First-principles data

At the GW (G0W0 from PBE) level, rutile SnO2 (P42/mnm, No. 136) (+3% biaxial strain in the (001) plane) shows a calculated direct gap Eg,dir of 1.914 eV. In the lab, unstrained SnO2 (rutile, P42/mnm) shows a band gap of 3.8 eV (powder, UV-vis-NIR diffuse reflectance).
According to WC+SOC, zincblende MgTe has a calculated direct gap Eg,dir of 2.068 eV. Experiment gives it a band gap of 3.5 eV (quoted in the Experimental column of Table 1).
According to hybrid DFT (HSE06), w-BN (P63mc, No. 186) has a calculated direct gap Eg,dir of 9.905 eV. Experiment gives BN (hexagonal (h-BN), P63/mmc) a smallest direct gap of 6.4 eV (film, 300 K, photocurrent spectroscopy).
According to r²SCAN0, the lead titanium oxide PbTiO3 (P4mm, No. 99) (+1.5% biaxial strain in the (001) plane) has a calculated direct gap Eg,dir of 4.227 eV.
At the DFT-PBE level, B1 SrS (+1.5% biaxial strain in the (001) plane) shows a calculated direct gap Eg,dir of 2.925 eV. Measurements on unstrained SrS (NaCl structure, Fm-3m) find a smallest direct gap of 4.83 eV (2 K, at X).
At the GW (G0W0 from PBE) level, rhombohedral NbKO3 (-2.25% biaxial strain in the (0001) plane, other dimensions held) shows a calculated direct gap Eg,dir of 3.889 eV.
According to TPSS, 3R-InCuO2 has a calculated direct gap Eg,dir of 0.746 eV.
According to vdW-DF, antifluorite Na2Se has a calculated direct gap Eg,dir of 2.160 eV.
At the PW91 level, half-Heusler SnNiHf (at 4 GPa) shows a calculated direct gap Eg,dir of 1.115 eV.
At the hybrid DFT (HSE06) level, ZnO (F-43m) shows a calculated direct gap Eg,dir of 2.388 eV. As measured, it has a band gap of 3.27 eV (zinc blende).
At the hybrid DFT (HSE06) level, ordered Cd0.5Hg0.5Se (R3m, No. 160) shows a calculated direct gap Eg,dir of 0.576 eV.
According to DFT-PBE, ordered In0.5Al0.5P (P3m1, No. 156) has a calculated direct gap Eg,dir of 1.389 eV. In the lab, In0.5Al0.5P (zincblende random alloy, F-43m) shows a smallest direct gap of 2.6 eV (film, low-temperature optical absorption).
At the DFT (LDA) level, 2H-SnS2 (P-3m1, No. 164) (at 1 GPa) shows a calculated direct gap Eg,dir of 1.340 eV. Measurements on SnS2 (CdI2 type (C6), P-3m1) at ambient pressure find a smallest direct gap of 2.88 eV (direct transition, optical absorption).
According to mBJ, AlBNAs (R3m) (-2% biaxial strain in the (0001) plane) has a calculated direct gap Eg,dir of 1.368 eV.
According to PBE0, wurtzite AlN (P63mc, No. 186) has a calculated direct gap Eg,dir of 6.425 eV. When it is measured, the band gap is 6.0 eV (hexagonal).
At the HSE06@PBE level, zinc-blende AlP (F-43m, No. 216) (-1% uniaxial strain along [001]) shows a calculated direct gap Eg,dir of 4.131 eV. Experimentally, unstrained AlP (F-43m) has a smallest direct gap of 3.62 eV (experimental value from Madelung's handbook).